Simulation summary

At the SevenNet-0 (machine-learned potential) level, cubic MgZn3S4 (Pm-3m, No. 221) (at 7.5 GPa) shows an average volume per atom of 15.7 Å^3/atom.
At the DFT (PBEsol) level, cubic K2TaNbO6 (Fm-3m, No. 225) shows an average volume per atom of 12.7 Å^3/atom.
According to PET-OMat-S (machine-learned potential), monoclinic MgZnW2O8 (P2, No. 3) has an average volume per atom of 11.5 Å^3/atom.
According to DFT (LDA), TiMoS4 (P-6m2) (+0.75% uniaxial strain along [1-100]) has an average volume per atom of 17.3 Å^3/atom.
According to DFT (LDA), tetragonal magnesium oxide (MgO) (P42/mnm, No. 136) has an average volume per atom of 12.0 Å^3/atom. Experimentally, MgO (Fm-3m) has a volume of 9.35 Å³/atom (300 K, diffraction).
At the DFT (PBEsol) level, trigonal Sn2GeSi (P3m1, No. 156) (-0.75% biaxial strain in the (0001) plane) shows an average volume per atom of 27.3 Å^3/atom.
According to DFT (PBE), hexagonal WO3 (P6/mmm) (at 8 GPa) has an average volume per atom of 14.4 Å^3/atom. In the lab, WO3 (P6/mmm) at ambient pressure shows a volume of 14.99 Å³/atom (diffraction).
According to MACE-MPA-0 (machine-learned potential), monoclinic Nb2WVO8 (C2/m, No. 12) (remark: not the ground state; doubtful: it relaxed to a cell whose proportions differ from the given one's by over 8%) has an average volume per atom of 12.1 Å^3/atom.
According to MACE-MPA-0 (machine-learned potential), NbTaAl6 (Cmmm) has an average volume per atom of 15.3 Å^3/atom.
At the DFT (PBE) level, GaNbGe2 (P63mc) shows an average volume per atom of 19.7 Å^3/atom.
At the PET-OMat-S (machine-learned potential) level, Sr3Ir2S7 (C2/m) shows an average volume per atom of 22.1 Å^3/atom.
According to PET-OMat-S (machine-learned potential), tetragonal Hf2ZrNbO8 (P-4m2, No. 115) (+1.2% biaxial strain in the (001) plane) has an average volume per atom of 11.5 Å^3/atom.
According to PBE+U, trigonal LaBCrO5 (P31, No. 144) has an average volume per atom of 12.6 Å^3/atom.
At the DFT (PBEsol) level, zincblende aluminum arsenide (+1% biaxial strain in the (001) plane) shows an average volume per atom of 23.7 Å^3/atom. In experiments on unstrained AlAs (F-43m), the volume is 22.67 Å³/atom (diffraction).
According to DFT (PBEsol), monoclinic PtNiGeSi (P21, No. 4) (+1% biaxial strain in the (100) plane) has an average volume per atom of 13.9 Å^3/atom.
According to optB88-vdW, hexagonal scandium nitride (ScN) (P63/mmc, No. 194) (+1.5% biaxial strain in the (0001) plane) has an average volume per atom of 13.8 Å^3/atom. In experiments on unstrained ScN (Fm-3m), the volume is 11.39 Å³/atom (diffraction).